DFT results

Calculations on RuPt [Pm-3m, #221] with AM05 yield a cell volume per atom of 14.4 Å³ per atom.
With LDA+SOC, we obtain for IrRhCdPb [F-43m] a mean density of states in a window of roughly ±0.2 eV centred on E_F of 0.668 states/eV per atom, an average electron speed at the Fermi level of 3.664 10⁵ m/s, a C11 of 167.6 GPa, a C12 of 186.8 GPa and a C44 of 68.69 GPa.
Calculations on Tm2In [P63/mmc] (at 3 GPa) with DFT-PBEsol (remark: doubtful) yield a mean density of states in a window of roughly ±0.2 eV centred on E_F of 5.929 states/eV per atom.
As measured, NiSnF6 (R-3) has a volume of 13.18 Å³/atom (diffraction). Calculations on NiSnF6 [R-3, #148] with hybrid DFT (HSE06) yield a cell volume per atom of 14.0 Å³ per atom.